First-principles data

## ordered CrMo0.5W0.5N2 (Fmm2)
PET-OMat-S (machine-learned potential) results
volume: 9.3 Å³/atom

## hcp elemental silver
PET-OMAD-S (machine-learned potential) results
volume: 16.6 Å³/atom
experiment: volume = 17.81 Å³/atom (diffraction)

## ordered Hf0.25Zr0.75O2 (P1)
GGA-PBE results
volume: 11.5 Å³/atom

## BaSr2Ti3O9 (P-3m1)
GGA-PBE results
volume: 12.5 Å³/atom

## Si4GeC3 (P-43m)
GGA-PBEsol results
volume: 12.6 Å³/atom

## tetragonal WSi2 (I4/mmm)
SevenNet-l3i5 (machine-learned potential) results
volume: 13.7 Å³/atom
experiment: volume = 13.48 Å³/atom (diffraction)

## CsCuHfN2 (P-4m2)
PET-OMAD-S (machine-learned potential) results
volume: 18.9 Å³/atom

## Al2CTe (R3m)
GGA-PBEsol results
volume: 19.0 Å³/atom

## TaNb5Fe7 (R3m)
GGA-PBEsol results
volume: 13.5 Å³/atom

## ordered Ga0.5Al0.5P0.5Sb0.5 (R3m)
PET-MAD-S 1.6 (machine-learned potential) results
volume: 24.5 Å³/atom

## Hf3Ni2Si3 (Cmcm)
SevenNet-l3i5 (machine-learned potential) results
volume: 15.3 Å³/atom
experiment: volume = 15.35 Å³/atom (diffraction)

## ordered Cd0.4Zn0.6S0.8Se0.2 (R3m)
Stillinger-Weber (force field) results
volume: 22.4 Å³/atom

## B1 cadmium selenide
GGA-PBEsol results
volume: 22.2 Å³/atom
experiment: CdSe (P63mc): volume = 28.05 Å³/atom (diffraction)

## InAl2N3 (Cm)
MACE-MPA-0 (machine-learned potential) results
volume: 12.2 Å³/atom

## AlTaO4 (aluminium tantalate) (C2/c)
GGA-PBEsol results
volume: 9.4 Å³/atom
experiment: AlTaO4 (C2/m): volume = 11.73 Å³/atom (diffraction)

## TiGeO4 (Cmmm)
MACE-MPA-0 (machine-learned potential) results
volume: 10.2 Å³/atom

## NbAsI (Cm)
GGA-PBE results
volume: 25.8 Å³/atom

## Sr2HfSnO6 (I4/m)
GGA-PBE results
volume: 13.8 Å³/atom

## BaAgCuO2 (C2/c)
GGA-PBE results
volume: 18.1 Å³/atom

## ZnZrO3 (zinc zirconate) (R3c)
GGA-PBEsol results
volume: 11.6 Å³/atom

## ordered PtGe0.5Si0.5 (Pmc21)
MACE-MPA-0 (machine-learned potential) results
volume: 16.0 Å³/atom

## Co4SiV (Pmc21)
PET-OMat-S (machine-learned potential) results
volume: 10.9 Å³/atom

## AlOCl (aluminium oxychloride) (Pmmn)
rev-vdW-DF2 results
volume: 14.9 Å³/atom
experiment: volume = 16.71 Å³/atom (diffraction)

## cuprite copper(I) oxide
PET-MAD-S 1.6 (machine-learned potential) results
volume: 12.7 Å³/atom
experiment: volume = 12.96 Å³/atom (diffraction)